Calculated properties

Formula  Symmetry  System  Method  Average volume per atom [Å³/atom]  lab value
GeSi11  P-4m2  +3.6% biaxial strain in the (001) plane  GFN1-xTB (tight binding)  23.0  -
GeInSbSe4  I-4m2  -  rev-vdW-DF2  26.4  -
Zr2Ag  I4/mmm  at 3 GPa  PET-OMAD-S (machine-learned potential)  19.9  Zr2Ag (I4/mmm) at ambient pressure: volume = 21.08 Å³/atom (diffraction)
ordered W0.75Mo0.25S1.5Se0.5  P3m1  +1.5% uniaxial strain along [11-20]  optB88-vdW  19.2  -
Ge4NiPd3  Pm  at 7.5 GPa  PET-OMat-S (machine-learned potential)  15.1  -
MgO2Sn  P4mm  -  LDA  16.6  -
Cu4In3Sn  Pmm2  -1% uniaxial strain along [100]  GGA-PBE  18.3  -
O9Pb3SnTi2  Cmmm  -  GGA-PBEsol  12.6  -
CuInNi  P3m1  at 5 GPa  GGA-PBEsol  13.5  -
ordered Cd0.25Zn0.75O  P4/mmm  -  GGA-PBEsol  10.6  -
stishovite (silica)  P4_2/mnm  -  GGA-PBEsol  7.9  volume = 7.77 Å³/atom (300 K, diffraction)
Ge2PdRu3Si2  Pm  -  GGA-PBE  14.6  -
Al2InSb3  P3m1  -  PET-OMAD-S (machine-learned potential)  30.8  -
ordered Ge1.5Si1.5N4  R-3m  -  PET-OMat-S (machine-learned potential)  9.3  -
ordered Ta0.5Nb0.5N  P-6  -1.6% biaxial strain in the (0001) plane  GGA-PBE  11.3  -
Ca2O6SnV  P4/mmm  -  GGA-PBEsol  11.9  -
hexagonal hafnium diboride  -  -  GGA-PBEsol  9.8  volume = 9.90 Å³/atom (diffraction)
ordered W0.8Mo0.2N  Cm  -1% uniaxial strain along [100]  GGA-PBE  10.3  -
AlB7N8  Pmm2  -  rev-vdW-DF2  9.4  -
hexagonal dinickel silicide  -  -  GGA-PBEsol  10.7  volume = 10.22 Å³/atom (diffraction)
PbSSeZn  Pmm2  -  GGA-PBE  26.6  -
zinc-blende Si0.5Ge0.5  F-43m  -  GGA-PBE  22.1  -
Cd2SSe  R3m  -  GGA-PBEsol  26.4  -
ordered Sn0.5Ge0.5Se2  P2_1/c  -  PET-OMat-S (machine-learned potential)  27.7  -